Simulation summary

| Crystal | Symmetry | System | Theory | Remark | Result | observed |
|---|---|---|---|---|---|---|
| orthorhombic SnGe | Pmma, orthorhombic | - | DFT (r2SCAN) | - | electronic density of states near the Fermi level (within about 0.4 eV) 0.081 states/eV per atom | - |
| HfTa2C3 | I4/mmm | - | revTPSS | - | electronic density of states near the Fermi level (within about 0.4 eV) 0.290 states/eV per atom | - |
| trigonal Pb2SnCGe2 | P3m1, trigonal | neutral germanium on the tin site, 24-atom supercell | PW91 | - | electronic density of states near the Fermi level (within about 0.4 eV) 0.236 states/eV per atom | - |
| fcc Ti | - | - | optB86b-vdW | - | electronic density of states near the Fermi level (within about 0.4 eV) 1.640 states/eV per atom | - |
| BiSbCl8 | Immm | - | PBE+D3(BJ) | doubtful: the cells may differ in a second way, such as a distortion that only some of them made, so their differences needn't come from the stated change | electronic density of states near the Fermi level (within about 0.4 eV) 0.274 states/eV per atom | - |
| Heusler InMnNi2 | - | - | DFT-PBEsol | - | electronic density of states near the Fermi level (within about 0.4 eV) 0.674 states/eV per atom; DOS spin polarization near EF -31.65 %; maximum local spin moment 3.413 Bohr magnetons | ordered moment = 3.7 μB (for Mn, 15 K, XMCD) |
| cubic Co7Ti4Ge6 | Im-3m, cubic | platinum atom occupying a cobalt lattice site (6-fold site), 1 out of 14 | DFT (LDA) | doubtful | electronic density of states near the Fermi level (within about 0.4 eV) 0.675 states/eV per atom | - |
| trigonal AlGa3N3As | P3m1, trigonal | neutral vacant gallium site (next to 3 N), 32-atom supercell | DFT-PBEsol | - | electronic density of states near the Fermi level (within about 0.4 eV) 0.147 states/eV per atom | - |
| rhombohedral Pd4Sb4TeSe3 | R3, rhombohedral | - | DFT-PBEsol | - | electronic density of states near the Fermi level (within about 0.4 eV) 0.411 states/eV per atom; formation energy referenced to the P213 phases of PdSbSe and PdSbTe 10.02 meV/atom | - |
| tetragonal Al2Ru2LaB | P4/mmm, tetragonal | - | LAK | - | electronic density of states near the Fermi level (within about 0.4 eV) 0.368 states/eV per atom | - |
| orthorhombic Pt3Ru | Imm2, orthorhombic | - | DFT-PBEsol | - | electronic density of states near the Fermi level (within about 0.4 eV) 1.489 states/eV per atom; ħω_p (directional average) 5.182 eV; direction-averaged ρλ 6.653 10⁻¹⁶ Ω m²; alloy formation energy referenced to the P63/mmc phases of ruthenium and platinum 52.63 meV/atom | - |
| orthorhombic VTiO4 | Pmn21, orthorhombic | - | DFT (LDA) | - | electronic density of states near the Fermi level (within about 0.4 eV) 0.390 states/eV per atom; DOS spin polarization near EF 63.02 %; maximum local spin moment 0.906 Bohr magnetons | - |
| trigonal NbSiC2 | P3m1, trigonal | tungsten atom occupying a niobium lattice site (site 1 of 2), 1 out of 8 | AM05 | - | electronic density of states near the Fermi level (within about 0.4 eV) 0.346 states/eV per atom | - |
| cubic InHf3N4 | Pm-3m, cubic | - | TPSS | - | electronic density of states near the Fermi level (within about 0.4 eV) 0.274 states/eV per atom | - |
| tetragonal Ni2FeMn | P4/mmm, tetragonal | cobalt atom occupying a manganese lattice site, doped with 12.5% cobalt | DFT-PBE | - | electronic density of states near the Fermi level (within about 0.4 eV) 1.079 states/eV per atom; DOS spin polarization near EF -17.72 %; total spin moment per cell 54.33 Bohr magnetons; maximum local spin moment 3.309 Bohr magnetons | - |
| trigonal SnGe5Si2 | P3m1, trigonal | antimony atom occupying a tin lattice site, 1 out of 4 | DFT-PBEsol | - | electronic density of states near the Fermi level (within about 0.4 eV) 0.181 states/eV per atom | - |